Computed values

Tl2MnSiSe4 (I-42m), (100) surface, 11.9 Å film
functional: PET-OMat-S (machine-learned potential)
remark: not the ground state
E_surf: 0.11 J/m²

CsI2Br (Pnma), (001) surface, 14.5 Å film
functional: PBEsol
ionization potential (IP): 6.04 eV

orthorhombic AuSn (Pnma, no. 62)
functional: PET-OMat-S (machine-learned potential)
volume per atom: 22.7 Å^3/atom
experiment: AuSn (P63/mmc): volume = 22.35 Å³/atom (diffraction)

rhombohedral Be6NiZn(11-20) surface (R-3m, no. 166), slab thickness = 9.2 Å
functional: r²SCAN
E_surf: 1.79 J/m²

ZrRh2Cu (Fm-3m), Li substituting for Cu, 1 in 8
functional: PBEsol+DMFT
long-time d-shell moment in the paramagnet (maximum over sites): 0.049 μ_B
largest instantaneous d-electron local moment: 1.178 μ_B

orthorhombic MoRu2Ni(100) surface (Imm2, no. 44), slab thickness = 4.1 Å
functional: r²SCAN
mean NN distance: 2.466 Å
height difference between the highest and lowest nuclei in the film: 2.512 Å
minimum atomic pair distance r_min: 2.441 Å

HfVS2Se2, neutral Hf vacancy in a sheet, 36-atom cell
functional: HSE06
N(E) within ~0.4 eV of E_F: 0.157 states/eV per atom
spin polarisation near the Fermi level: 11.19 %
net spin magnetic moment per cell: 3.982 μ_B
largest local spin magnetic moment μ_spin: 1.099 μ_B

monoclinic ZrSnS2Se2 (Cm, no. 8), neutral native sulfur interstitial (S_i), 24-atom supercell, elemental reference states
functional: LAK
remark: doubtful: it includes the strain energy of another functional's geometry
energy of formation: 0.70 eV

Zr2Nb2Pd (I4/mmm), neutral Zr-on-Pd antisite, 25-atom cell
functional: LDA
N(E) within ~0.4 eV of E_F: 1.087 states/eV per atom

monoclinic Sr2SeI2 (C2/m, no. 12)
functional: PET-OMAD-S+D3(BJ) (machine-learned potential)
volume per atom: 35.2 Å^3/atom

Sc2Ni2Si (Immm)
functional: SOGGA
remark: doubtful: it includes the strain energy of another functional's geometry
heat of formation: -0.75 eV/atom

monoclinic Ni6SnSe2 (Cm, no. 8)
functional: HSE06
N(E) within ~0.4 eV of E_F: 0.399 states/eV per atom